At the DFT-PBEsol level, Re3Co3Pt2 (space group Amm2, #38) shows a crystallographic density D_x of 17.70 g/cc, an avg. NN distance r_NN of 2.568 Å, a lattice constant a of 4.217 Å, a b of 5.394 Å, a lattice constant c of 9.284 Å and an average of the 12 shortest interatomic distances from the Co site of 2.639 Å. According to PET-OMat-S (machine-learned potential), InAlSb2 (space group P-4m2, #115) (biaxial ε_∥ = +0.5%, (001) plane) has a strain energy per atom of 0.314 meV atom⁻¹ and a mean biaxial stress (tension positive) of 0.302 GPa. At the SevenNet-l3i5 (machine-learned potential) level, TlPbCl2Br (space group Pmma, #51) (P = 1.5 GPa) shows a V/N of 34.1 Å³/atom. At the AM05 level, K (space group Im-3m, #229) shows a DOS within ~0.2 eV of E_F of 0.728 states/eV per atom and an average electron speed at the Fermi level of 8.467 10⁵ m/s. At the DFT-PBEsol level, Ta2MoGa (space group Fm-3m, #225) shows a formation energy from the elements of 0.00 eV atom⁻¹. According to SevenNet-l3i5 (machine-learned potential), InGaN2 (space group P4/mmm, #123) has a V/N of 11.6 Å³/atom. According to DFT-PBE, TaMoPt4Si6 (space group Pm, #6) (uniaxial strain ∥ [001]: -0.8%) has a V/N of 15.2 Å³/atom. According to DFT-PBEsol, SrPbCuO3 (space group Imm2, #44) has a DOS within ~0.2 eV of E_F of 0.126 states/eV per atom. At the GFN1-xTB (tight binding) level, GeSi3 (space group Pmn21, #31) (biaxial ε_∥ = +1.5%, (001) plane) shows a lowest optical phonon frequency at Γ (imaginary shown as negative) of 84.46 cm⁻¹. According to PET-OMat-S (machine-learned potential), Ag3Cu3Sn2 (space group Pm, #6) (ε = +2% along [001], all other strain components zero) has a strain energy per atom of 1.888 meV atom⁻¹ and a uniaxial stress σ (positive in tension) of 1.720 GPa. According to DFT-PBE, Co3Ni4Cu (space group P4mm, #99) (uniaxial strain ∥ [100]: +2%) has a net magnetization of 0.92 μB/atom. At the DFT-PBEsol level, Ba2ZrRuO6 (space group P4/mmm, #123) shows a formation energy from the elements of -2.65 eV atom⁻¹. According to DFT-PBE, SnS2 (space group Fd-3m, #227) has a V/N of 24.5 Å³/atom. At the DFT-PBE level, ZrCoP (space group F-43m, #216) shows a single-crystal elastic constant C44 of 75.79 GPa, a Poisson's ratio (Hill) of 0.289, a polycrystalline P-wave velocity of 6.525 km/s, a transverse wave speed c_T in a polycrystalline solid of 3.554 km/s and a Debye characteristic temperature from elastic data of 474.1 K. At the SevenNet-l3i5 (machine-learned potential) level, a sheet of Ge2NCl (remark: without LO-TO splitting) shows a highest phonon wavenumber at q = 0 (without LO–TO splitting) of 556 cm⁻¹. According to vdW-DF-cx, gamma-Si3N4 (space group Fd-3m) has a total energy with respect to the I-43d structure of -38.69 meV atom⁻¹. According to SevenNet-0 (machine-learned potential), Ca2MgZn3O6 (space group R3, #146) (biaxial ε_∥ = -3%, (0001) plane) has a strain energy per atom of 11.11 meV atom⁻¹ and a mean biaxial stress (tension positive) of -4.393 GPa. At the DFT-PBEsol level, Pd (space group Fm-3m) (remark: doubtful) shows a crystallographic density D_x of 12.16 g/cc. In the lab, it shows a density of 12 g/cm³ (near STP). According to WC, RbAg4In6 (space group P-6m2, #187) has a DOS within ~0.4 eV of E_F of 0.327 states/eV per atom. According to DFT-r2SCAN, BaPbO3 (space group Imma) (-1.5% uniaxial strain along [100]) has a V/N of 15.7 Å³/atom. Experiment gives unstrained BaPbO3 (Imma) a volume of 15.44 Å³/atom (diffraction). According to HSE03, ScInBi2O6 (space group R3) (+6.75% shear strain between [0001] and [11-20]) has a calculated minimum direct band gap of 4.143 eV. According to DFT-PBEsol, PbBaZr2O6 (space group P4/mmm) has a crystallographic density D_x of 7.168 g/cc, an avg. NN distance r_NN of 2.249 Å, a lattice constant a of 4.164 Å, a lattice constant c of 8.323 Å and an average of the 12 shortest interatomic distances from the Ba site of 2.948 Å. At the PBEsol+D3(BJ) level, wurtzite GaAs (space group P63mc, #186) shows a transverse wave speed c_T in a polycrystalline solid of 2.808 km/s and a Debye characteristic temperature from elastic data of 329.1 K. In experiments on GaAs (F-43m), the transverse speed of sound is 3.35 km/s (300 K) and the Debye temperature is 360 K (effective value at 300 K). At the PET-MAD-S 1.6 (machine-learned potential) level, Zr2CN (space group P4/mmm) (+3% biaxial strain in the (100) plane) (remark: without LO-TO splitting) shows a highest phonon wavenumber at q = 0 (without LO–TO splitting) of 456 cm⁻¹. At the DFT-PBE level, a freestanding sheet of Hf3ZrSe8 (+2.25% in-plane biaxial strain) shows an avg. NN distance r_NN of 2.704 Å, a distance between the outermost atomic planes of 3.076 Å, a d_min(Hf–first shell) of 2.702 Å and a largest Hf–ligand distance in the first coordination shell of 2.706 Å. At the DFT (LDA) level, HfZrNi2Si4 (space group Pm, #6) shows a formation energy from the elements of -0.69 eV atom⁻¹. According to DFT (LDA), In2O (space group Pn-3m) (remark: without LO-TO splitting) has a highest phonon wavenumber at q = 0 (without LO–TO splitting) of 336 cm⁻¹. According to DFT-PBE, K2LiBiCl6 (space group P4/mmm, #123) has a V/N of 31.8 Å³/atom. According to DFT-PBEsol, SrHfO3 (space group Pnma) has a lattice constant a of 5.780 Å, a b of 8.127 Å, a lattice constant c of 5.739 Å, a crystallographic density D_x of 7.740 g/cc, an avg. NN distance r_NN of 2.162 Å and a d_min(O–first shell) of 2.077 Å. When it is measured, a = 4.069 Å (perovskite, pseudocubic one-formula cell, on the paper's own axes) and the density is 7.6 g/cm³ (orthorhombic perovskite). According to PET-OMat-S (machine-learned potential), NbZr2CN2 (space group Immm, #71) (remark: without LO-TO splitting) has a highest phonon wavenumber at q = 0 (without LO–TO splitting) of 604 cm⁻¹. According to MACE-MPA-0 (machine-learned potential), Au10SnBi (space group C2) has a V/N of 19.5 Å³/atom. According to DFT-PBEsol, BiGaS2Te (space group Imm2, #44) has a formation energy from the elements of -0.26 eV atom⁻¹.